First-principles data

ordered Al0.25In0.75Te in #221 by HSE06 (remark: without LO-TO splitting) => highest optical phonon frequency at Γ 125 cm-1
ordered Ba0.25Sr0.75IBr in #6 by PBEsol => longitudinal sound speed in the polycrystalline material 3.109 km s⁻¹, shear sound speed (polycrystalline) 1.643 km s⁻¹, Debye temperature Θ_D from the average sound velocity 170.4 K
Ru2Cu3 in I4/mmm by r²SCAN => V/N 12.5 Å³/atom
MgSe (magnesium selenide) in #136 by PBEsol (remark: without LO-TO splitting) => highest optical phonon frequency at Γ 310 cm-1
Cs2RbMg3H9 (cesium rubidium magnesium hydride) in #166, -3% uniaxial strain parallel to [11-20] by SevenNet-0 (machine-learned potential) => lowest Γ-point phonon frequency excluding acoustic modes (imaginary reported as negative) 52.32 cm-1
Sc6AsP2Se3 in #12 by LDA => V/N 18.5 Å³/atom
ordered CsAu3Se1.5S0.5 in #8, at the lattice parameters of Fr2Au6Se3S by RS-DDH => calculated E_gap 2.76 eV
Ca2CdNSb in #123, at the lattice parameters of Ca2ZnNSb by SCAN => calculated E_gap 0.00 eV
BiInO2S in #99 by BEEF-vdW (remark: without LO-TO splitting) => highest optical phonon frequency at Γ 491 cm-1
MoB2 (molybdenum boride) in #59 by MACE-MPA-0 (machine-learned potential) => G_VRH 188.6 GPa, E_Hill 458.3 GPa, Poisson's ratio (Hill) 0.215, longitudinal sound speed in the polycrystalline material 8.675 km s⁻¹, shear sound speed (polycrystalline) 5.228 km s⁻¹, Debye temperature Θ_D from the average sound velocity 814.6 K [experimental value: MoB2 (phase not stated): Young's modulus = 569 GPa, Debye temperature = 534 K (calorimetric, low-temperature heat capacity)]
FeNi5Te6 (iron nickel telluride) in #148 by SevenNet-0 (machine-learned potential) => formation energy -0.17 eV/atom
C49 HfSi2 in Cmcm, at 8 GPa by r2SCAN+SOC => density of states within about 0.2 eV of the Fermi energy 0.190 states/eV per atom
SiP in #12, -1.5% uniaxial strain parallel to [010] by LC-ωPBE => calculated E_gap 5.93 eV [experimental value: unstrained SiP (Cmc21): band gap = 1.71 eV]
Rh-Pt-Zn-Sn compound RhPtZnSn in #47 by PBEsol => formation energy -0.45 eV/atom
InGaAlP3 (indium gallium aluminum phosphide) in #8 by EV93 => hole effective mass m_h* harmonically averaged over directions 0.321 m₀
Au2AsPO8 in #5, +3.6% uniaxial deformation along [010], cell otherwise fixed by PBEsol (remark: without LO-TO splitting) => highest optical phonon frequency at Γ 1006 cm-1